formula	space group	system	functional	result	expt.
CuAlGeTe4	I-4	-	DFT (r2SCAN)	shear modulus 23 GPa; Young's modulus 56 GPa	-
cubic Laves phase HoPt2	-	-	DFT (r2SCAN)	formation energy -1.21 eV/atom	-
orthorhombic SnSr2	Pnma, No. 62	-	G0W0@r2SCAN (with r2SCAN's spin-orbit coupling added)	computed least direct gap by G0W0 with spin-orbit coupling 0.73 eV; computed excess of the least direct gap over the band gap by G0W0 with spin-orbit coupling 0.00 eV	-
trigonal Pd2Se3Sn	P-3m1, No. 164	-	r2SCAN, intrinsic part, bands filled at 300 K	spin Hall conductivity in r2SCAN with the spin along its own flow 141 ħ/e S/cm; spin Hall conductivity in r2SCAN 412 ħ/e S/cm	-
Mn2Co3Ga	Cmmm	(001) surface	DFT (r2SCAN)	surface energy 2.04 J/m2	-
mu-Nb6Fe7	R-3m	-	DFT (r2SCAN)	shear modulus 91 GPa; Young's modulus 233 GPa	-
cubic NbSnTi2	Fm-3m, No. 225	(331) facet	DFT-PBEsol	work function 4.24 eV	-
tetragonal barium tungstate	-	-	DFT (r2SCAN)	electronic permittivity 3.27; lowest optical vibration at Γ 62 cm⁻¹; highest vibration at Γ, with the longitudinal shift 938 cm⁻¹	-
In2Se3	P-3m1	-	r2SCAN+rVV10	formation energy -0.65 eV/atom	In2Se3 (phase not stated): formation enthalpy = -326.4 kJ/mol, or -0.6766 eV/atom (298.15 K)
rhombohedral N2SrZr	R-3m, No. 166	temperature: 300, mass of: Sr, mass: 40.1	Boltzmann equation in the hybrid HSE06, with Sr's mass set to 40.1	mean lattice thermal conductivity at 300 K by the Boltzmann equation in HSE06, with one element's mass changed 5.12 W/(m K); lattice thermal conductivity in its best direction at 300 K by the Boltzmann equation in HSE06, with one element's mass changed 5.87 W/(m K); lattice thermal conductivity in its worst direction at 300 K by the Boltzmann equation in HSE06, with one element's mass changed 3.63 W/(m K); ratio of the best direction's lattice thermal conductivity to the worst's at 300 K by the Boltzmann equation in HSE06, with one element's mass changed 1.62; mean lattice thermal conductivity with one isotope of each element at 300 K by the Boltzmann equation in HSE06, with one element's mass changed 5.15 W/(m K); mean width of the phonons, as a share of their frequency, at 300 K by the Boltzmann equation in HSE06, with one element's mass changed 5.99 %	-
CsTe4Se2	P1	-	strained cells' stresses (r2SCAN+rVV10)	longitudinal modulus, as AMSET was given it 23 GPa	-
WSi	Cmcm	-	DFT (r2SCAN)	magnetic moment 0.00 μB/atom	-
hexagonal GaHf4N2	P63/mmc, No. 194	(10-11) facet	DFT (r2SCAN)	work function 3.70 eV	-
zinc blende cadmium telluride	-	-	r2SCAN+rVV10	formation energy -0.52 eV/atom	formation enthalpy = -24.33 kcal/mol (ZnS type, 298 K)
orthorhombic KNbO6W	Ima2, No. 46	-	DFT (r2SCAN)	formation energy -2.61 eV/atom	-
triclinic F7LiO5V4	P1, No. 1	-	r2SCAN+U	formation energy -2.81 eV/atom	-
orthorhombic BiInSn	Pnma, No. 62	-	r2SCAN+rVV10	ratio of the second-greatest to the greatest of the three principal plasma energies 0.90; share of sunlight that a flat surface absorbs 18 %; transmittance of daylight through a film 10 nm thick 13 %; plasmonic quality −ε1/ε2 at 1550 nm 0.59; reflectance at 1550 nm 84 %; contrast of the reflectance between polarisations at 1550 nm 2 points	-
rhombohedral Al3MnTa2	R-3m, No. 166	-	DFT (r2SCAN)	shear modulus 125 GPa; Young's modulus 299 GPa	-
orthorhombic K2O2Zn	Ibam, No. 72	-	strained cells' stresses (r2SCAN)	longitudinal modulus, as AMSET was given it 71 GPa	-
monoclinic B3InO6	C2, No. 5	-	DFT (r2SCAN)	magnetic moment 0.00 μB/atom	-
monoclinic Fe3O14P4	P21/c, No. 14	-	r2SCAN+U	volume 11.7 Å³/atom	Fe3O14P4 (Pnma): volume = 13.26 Å³/atom (293 K, diffraction)
tetragonal Co4Fe	I4/m, No. 87	j: 1.3, double counting: fixed, bands: r2scan, kelvin: 600	r2SCAN+DMFT at 600 K with J = 1.3 eV and a fixed double counting	resistivity's change with a tenth of the assumed scattering rate 8 %; paramagnet's power factor at 600 K by DMFT 0.3 μW/(cm K²); paramagnet's electronic thermal conductivity at 600 K by DMFT 16.9 W/(m K)	-
tetragonal BaLaSn	I4/mmm, No. 139	-	phonons alone in r2SCAN, at 300 K	mean free path of electrons at 300 K in r2SCAN 4.1 nm	-
orthorhombic O5Sc2Ti	Cmc21, No. 36	temperature: 300, mass of: Ti, mass: 178.0	Boltzmann equation in the hybrid HSE06, with Ti's mass set to 178	mean lattice thermal conductivity at 300 K by the Boltzmann equation in HSE06, with one element's mass changed 7.38 W/(m K); lattice thermal conductivity in its best direction at 300 K by the Boltzmann equation in HSE06, with one element's mass changed 9.15 W/(m K); lattice thermal conductivity in its worst direction at 300 K by the Boltzmann equation in HSE06, with one element's mass changed 5.98 W/(m K); ratio of the best direction's lattice thermal conductivity to the worst's at 300 K by the Boltzmann equation in HSE06, with one element's mass changed 1.53; mean lattice thermal conductivity with one isotope of each element at 300 K by the Boltzmann equation in HSE06, with one element's mass changed 7.42 W/(m K); mean width of the phonons, as a share of their frequency, at 300 K by the Boltzmann equation in HSE06, with one element's mass changed 2.40 %	-
orthorhombic AlBa3P3	Cmce, No. 64	-	DFT (r2SCAN)	lattice thermal conductivity along a at 300 K by the Boltzmann equation in r2SCAN 1.30 W/(m K); lattice thermal conductivity along b at 300 K by the Boltzmann equation in r2SCAN 1.44 W/(m K); lattice thermal conductivity along c at 300 K by the Boltzmann equation in r2SCAN 1.54 W/(m K); free path beyond which half of the heat is carried at 300 K by the Boltzmann equation in r2SCAN 37.3 nm; mean lattice thermal conductivity with one isotope of each element at 300 K by the Boltzmann equation in r2SCAN 1.43 W/(m K); share of the heat-carrying phonons' scattering that is by four-phonon collisions at 300 K by the Boltzmann equation in r2SCAN 7.3 %	-
monoclinic Cs3FeO3	P21/c, No. 14	-	DFT (r2SCAN)	volume 23.8 Å³/atom	-
MgSnN2	Pna21	-	hybrid DFT (HSE06)	computed least direct gap 2.32 eV; density 5.13 g/cm³	MgSnN2 (alloy, Fm-3m): band gap = 2.3 eV
orthorhombic Bi2Cs2O5	Imma, No. 74	(100) facet	DFT (r2SCAN)	work function 4.84 eV	-
rhombohedral GaSe8Zr4	R-3m, No. 166	-	r2SCAN+rVV10	spin polarisation of the current, negative for the minority spin 0.00 %; root-mean-square Fermi velocity 3.55 10⁵ m/s; lowest plasma frequency of any direction 0.84 eV; resistivity times mean free path 41.5 10⁻¹⁶ Ω m²; resistivity times mean free path, along the best axis 29.6 10⁻¹⁶ Ω m²; resistivity times mean free path, along the worst axis 213.7 10⁻¹⁶ Ω m²	-
tetragonal HfNTa	P4/nmm, No. 129	-	DFT (r2SCAN)	shear modulus 124 GPa; Young's modulus 317 GPa	-
monoclinic AlFe6Ga2	C2/m, No. 12	-	DFT (r2SCAN)	formation energy -0.13 eV/atom	-
orthorhombic BeHg2Te3	Cmc21, No. 36	-	r2SCAN+rVV10	volume 29.9 Å³/atom	-